Computed values

| Compound | Space group | Case | Theory | Remark | Result | experimental value |
|---|---|---|---|---|---|---|
| Ca2Cu4Te3Se | Cm | at 3 GPa | PBEsol | without LO-TO splitting | highest phonon wavenumber at q = 0 (without LO–TO splitting) 222 1/cm | - |
| BaAgO2 | C2/m, No. 12 | lattice parameters set to SrAgO2 values | PBEsol | - | frequency of the highest optical mode at Γ in the computed cell 617.8 1/cm | - |
| ZrCuSn | P-6m2, No. 187 | - | HSE06 | doubtful: it includes the strain energy of another functional's geometry | E_f -0.42 eV/atom | - |
| InB4NAs4 | R3m, No. 160 | - | PET-MAD-S 1.6 (machine-learned potential) | - | K_0 125 GPa | - |
| AgBF4 | Cmcm | - | PBEsol | - | mean atomic volume 13.5 Å^3/atom | AgBF4 (Pnma): volume 12.09 Å³/atom (diffraction) |
| Sr3GeN3 | R-3, No. 148 | lattice parameters set to Ca3GeN3 values | r2SCAN | - | computed bandgap 0.29 eV | - |
| Ru2PdAl3 | Cmmm, No. 65 | - | PBEsol | without LO-TO splitting | highest phonon wavenumber at q = 0 (without LO–TO splitting) 356 1/cm | - |
| Sr2ZrAlO6 | Fm-3m, No. 225 | - | PBEsol | - | K_0 162 GPa | - |